Simulation summary

Task: estimate the optB88-vdW result for hexagonal WMoS4 (P-6m2) (P-6m2 order with 50% unlike pairs) (remark: doubtful: it includes the strain energy of another functional's geometry).
Answer: energy relative to the P-6m2 ordering with 0% unlike pairs -1.788 meV/atom

Task: estimate the HLE17 result for Na3InCl6 (R3).
Answer: electron effective mass 1.14 mₑ

Q: What does r2SCAN meta-GGA give for monoclinic Ba2Mo3O8 (C2/m)?
A: The density ρ is 5.631 g/cc, the average nearest-neighbour interatomic distance is 2.098 Å, the unit cell dimension a is 12.20 Å, the unit-cell parameter b is 6.500 Å, the c is 5.503 Å and the lattice angle β of the conventional cell is 111.1 degrees.

Task: estimate the LDA+SOC result for SnTe2 (P-3m1).
Answer: N(E) within ~0.2 eV of E_F 0.537 states/eV per atom and ⟨v_F⟩ 9.189 10⁵ m/s

Task: estimate the DFT-LDA result for MoFeIrGe (F-43m) (remark: not the ground state).
Answer: N(E) within ~0.2 eV of E_F 1.187 states/eV per atom, ⟨v_F⟩ 2.007 10⁵ m/s, DOS spin polarization near E_F -29.05 % and largest on-site spin moment 1.995 Bohr magnetons

Q: What does r2SCAN meta-GGA give for tetragonal Hf3Ti3Ni4Zn2 (I4/mmm) (I4/mmm order with 100% unlike pairs)?
A: The unit cell dimension a is 4.380 Å, the c is 19.02 Å, the density ρ is 9.508 g/cc and the average nearest-neighbour interatomic distance is 2.678 Å.

Task: estimate the HSE06 hybrid DFT result for SbTlF6 (R-3).
Answer: calculated minimum direct energy gap 5.747 eV

Q: What does HSE06 hybrid DFT give for α-PbO2-type SnO2 (Pbcn) (-3% biaxial strain in the (100) plane)?
A: The strong optical absorption onset E_onset at 10 μm⁻¹ is 5.085 eV, the reflectance (589 nm) is 10.13 %, the RI at 589 nm is 1.933, the 589 nm extinction coefficient is 0.000, the RI at 193 nm is 2.169 and the 193 nm extinction coefficient is 0.340.
When unstrained SnO2 (rutile, P42/mnm) is measured, the refractive index is 2 (approximate).

Q: What does AK13 give for hexagonal WSe2 (P-6m2) (at 4 GPa) (remark: doubtful)?
A: The harmonic mean of the directional hole effective masses is 1.115 mₑ.
Experiment gives WSe2 (1H monolayer, P63/mmc) a hole mass of 0.4 m_e (monolayer, doped, scanning SET compressibility).

Q: What does GGA-PBEsol give for Au2CuPbSe4 (I-42m) (remark: without LO-TO splitting)?
A: The maximum zone-center phonon frequency (no LO-TO splitting) is 205 cm⁻¹.

Q: What does r²SCAN+D3(BJ) give for La4SiGeBr4 (P2/m) (+2.4% shear strain between [100] and [010]) (remark: doubtful)?
A: The harmonic mean of the directional hole effective masses is 0.910 mₑ.

Q: What does SevenNet-0 (machine-learned potential) give for monoclinic KBe4As2P (C2/m)?
A: The cell volume per atom is 16.9 Å³/atom.

Task: estimate the MS2 result for tetragonal CaB2Te4 (I4/m).
Answer: harmonic mean of the directional hole effective masses 0.574 mₑ

Task: estimate the GGA-PBEsol result for Magnéli phase V9O17 (+0.75% biaxial strain in the (001) plane).
Answer: N(E) within ~0.4 eV of E_F 0.544 states/eV per atom, DOS spin polarization near E_F 72.81 % and largest on-site spin moment 1.063 Bohr magnetons

Task: estimate the MS2 result for orthorhombic Zr2Co2Li (Immm) (-2% uniaxial strain along [010]) (remark: doubtful: the average over energy may be far from the value at the Fermi level itself, and can even change the other way).
Answer: N(E) within ~0.2 eV of E_F 0.787 states/eV per atom

Task: estimate the EAM (force field) result for orthorhombic FeCoNi (Pnma).
Answer: cell volume per atom 11.2 Å³/atom

Task: estimate the SCAN+rVV10 result for cubic Rb2AgBiF6 (Fm-3m).
Answer: calculated electronic band gap 2.62 eV

Q: What does PET-OMAD-S+D3(BJ) (machine-learned potential) give for C12H24N2Te2 (P-1)?
A: The E_form is -0.11 eV/atom.

Q: What does HSE06 hybrid DFT give for CaSnNb2O8 (I-4m2)?
A: The density ρ is 4.819 g/cc, the average nearest-neighbour interatomic distance is 1.892 Å, the unit cell dimension a is 7.058 Å, the c is 6.537 Å and the mean distance d_avg of the 8 nearest atoms from the Sn site is 2.259 Å.

Q: What does SOGGA11 give for tetragonal Mn5ZnGa4 (P4/mmm) (+0.8% biaxial strain in the (001) plane)?
A: The net magnetic moment μ is 1.17 μB/atom.

Task: estimate the WC result for tetragonal Si5C3 (P-4m2).
Answer: cell volume per atom 13.2 Å³/atom

Q: What does HISS give for monoclinic Nb4Se3S5 (Cm) (Cm order with 58% unlike pairs)?
A: The calculated electronic band gap is 0.00 eV.

Q: What does CHGNet 0.3.0 (machine-learned potential) give for hexagonal UFe3B2 (P6/mmm)?
A: The cell volume per atom is 10.8 Å³/atom.
In the lab, it shows a volume of 11.04 Å³/atom (diffraction).

Task: estimate the GGA-PBEsol result for Fe2Ir3 (C2/m) (spins parallel).
Answer: cell volume per atom 13.0 Å³/atom